Calculated properties

tetragonal Ba$_{2}$TiSnO$_{6}$ (space group P4/mmm, No. 123), P4/mmm-ordered, unlike-pair fraction 67% by DFT-HSE06 → density 6.711 g/cm³, mean distance to the nearest neighbour 2.166 Å
trigonal AlGa$_{3}$AsSb$_{3}$ (space group P3m1, No. 156) by MS-PBEl → density of states within about 0.2 eV of the Fermi level 0.031 states/eV per atom
MnP-type palladium monosilicide (space group Pnma, No. 62), at a pressure of 4.5 GPa by DFT-r2SCAN → volume 14 Å³/atom [expt.: PdSi (Pnma) at ambient pressure: volume = 14.51 Å³/atom (diffraction)]
rhombohedral Ta$_{3}$W$_{4}$ (space group R3m, No. 160) by EAM (force field) → shear modulus (Hill average) 112.0 GPa, Young's modulus (Hill average) 293.1 GPa, elastic constant C11 413.6 GPa, elastic constant C12 182.6 GPa, elastic constant C13 169.9 GPa, elastic constant C33 416.8 GPa
hexagonal RbYbSe$_{2}$ (space group P6$_{3}$/mmc, No. 194) by DFT-r2SCAN → electron effective mass 0.51 m_e
tetragonal AgZn$_{5}$ (space group P4/mmm, No. 123) by PET-OMAD-S (machine-learned potential) → bulk modulus 101 GPa
tetragonal Cr$_{4}$Al (space group I4/m, No. 87) by DFT-HSE06 → calculated band gap 0.0 eV
monoclinic YbFe$_{2}$O$_{4}$ (space group C2/m, No. 12) by PET-OMat-S (machine-learned potential) → volume 13 Å³/atom [expt.: YbFe2O4 (R-3m): volume = 12.33 Å³/atom (diffraction)]
orthorhombic Sn$_{2}$N$_{2}$BrI (space group Pmm2, No. 25) by rev-vdW-DF2 (remark: doubtful; without LO-TO splitting) → highest zone-center phonon 713 cm-1
SrCuSF (space group P4/nmm) by BLYP+D3(BJ) (remark: doubtful) → hole mass (harmonic mean over directions) 0.963 m_e
tetragonal YV$_{2}$Al$_{4}$ (space group I4/mmm, No. 139) by SOGGA → volume 16 Å³/atom
rhombohedral C$_{3}$H$_{12}$GaN (space group R3m, No. 160), at a pressure of 6 GPa by DFT (LDA) (remark: doubtful) → electron effective mass 1.51 m_e
monoclinic InCuO (space group P2$_{1}$/m, No. 11) by MS1 → density of states within about 0.4 eV of the Fermi level 0.153 states/eV per atom
cubic Co$_{4}$CuSe$_{8}$ (space group F-43m, No. 216), (111) biaxial strain, ε = +1% by DFT (LDA) → density of states within about 0.4 eV of the Fermi level 0.597 states/eV per atom
orthorhombic Zr$_{2}$HfRh$_{3}$ (space group Immm, No. 71) by PET-OMat-S (machine-learned potential) → bulk modulus 166 GPa
CsAgF4 (space group P4/mmm), on the lattice of CsCuF4 by DFT-r2SCAN → calculated band gap 0.0 eV
tetragonal SrCu$_{2}$O$_{2}$ (space group I4$_{1}$/amd, No. 141), (001) biaxial strain, ε = -1% by rigid-ion Morse (force field) (remark: doubtful: it relaxed to a cell whose proportions differ from the given one's by over 8%) → energy relative to the unstrained cell 0.870 meV/atom, mean in-plane stress, positive in tension -1.044 GPa
orthorhombic Si$_{4}$Ge$_{3}$Sn (space group Pmm2, No. 25), (010) biaxial strain, ε = +1.5% by GFN1-xTB (tight binding) → energy relative to the unstrained cell 4.515 meV/atom, mean in-plane stress, positive in tension 1.992 GPa
orthorhombic MgCdZn$_{2}$O$_{4}$ (space group Pmm2, No. 25) by rSCAN → calculated band gap 1.2 eV
Cs3NaSe4 (space group Immm) by MS2 → electron effective mass 0.40 m_e
Ag7Zn3 (space group C2/m), -1% biaxial strain in the (001) plane by DFT-PBEsol → volume 16 Å³/atom
rhombohedral La$_{2}$MnNiO$_{6}$ by PBEsol+DMFT → largest lasting moment of a d shell in the paramagnet 2.967 μB, largest instantaneous moment of a d shell 3.156 μB
Ti2PdNiSi4 (space group Pm), -1.2% uniaxial strain along [010] by DFT-r2SCAN → longest distance from Si to its first shell of neighbours 2.912 Å, mean transverse strain 0.603 %
Fe3GeO4 (space group I-42m), at 6 GPa by DFT-r2SCAN (remark: not the ground state) → lattice constant a 4.540 Å, lattice constant c 9.529 Å, density 5.143 g/cm³, mean distance to the nearest neighbour 1.969 Å, shortest distance from O to its first shell of neighbours 1.930 Å, longest distance from O to its first shell of neighbours 2.217 Å